First-principles data

Q: What does SCAN give for aluminium nitride (AlN) (#216)?
A: The volume is 10 Å3/atom.
In experiments on AlN (P63mc), the volume is 10.43 Å³/atom (diffraction).

Q: What does AM05 give for h-MgO (P63/mmc) (+1.5% uniaxial strain along [0001])?
A: The volume is 11 Å3/atom.
Measurements on unstrained MgO (Fm-3m) find a volume of 9.34 Å³/atom (diffraction).

Task: estimate the PET-OMat-S (machine-learned potential) result for Fe3Ni3C2 (#5) ([001] axis strained uniaxially by -3%).
Answer: volume 10 Å3/atom

Q: What does PET-OMAD-S (machine-learned potential) give for molybdenum monoarsenide (MoAs) (#109)?
A: The volume is 16 Å3/atom.

Task: estimate the MS2 result for cubic perovskite lead metastannate (under 5 GPa).
Answer: volume 13 Å3/atom
Experiment gives PbSnO3 (Fd-3m) at ambient pressure a volume of 15.39 Å³/atom (diffraction).

Task: estimate the DFT-PBEsol result for TiO2 (Fd-3m).
Answer: volume 24 Å3/atom
When TiO2 (P42/mnm) is measured, the volume is 10.39 Å³/atom (300 K, diffraction).

Task: estimate the DFT-PBEsol result for RhFe4 (#166) (remark: doubtful).
Answer: volume 12 Å3/atom

Task: estimate the DFT-PBEsol result for Pb3C2Ge (#186).
Answer: volume 22 Å3/atom

Q: What does PET-MAD-S 1.6 (machine-learned potential) give for Ba2Hf2P3Br3 (P-6m2)?
A: The volume is 28 Å3/atom.

Q: What does PBE+D3(BJ) give for SnPtSe4 (#164)?
A: The volume is 23 Å3/atom.

Q: What does rigid-ion Morse (force field) give for Mg4Zn3O7 (#8)?
A: The volume is 9 Å3/atom.

Q: What does rVV10 give for WMo3S8 (#187)?
A: The volume is 19 Å3/atom.

Task: estimate the DFT-PBEsol result for VOS (#31).
Answer: volume 13 Å3/atom

Q: What does DFT-PBE give for Sc2Ta2GaAs (#22) ((010)-plane biaxial strain: -0.8%)?
A: The volume is 18 Å3/atom.

Task: estimate the DFT-PBEsol result for InAlAsBi (Pmm2).
Answer: volume 30 Å3/atom

Task: estimate the SevenNet-0 (machine-learned potential) result for Cd2ZnSSe2 (#8) ((100)-plane biaxial strain: -2%).
Answer: volume 26 Å3/atom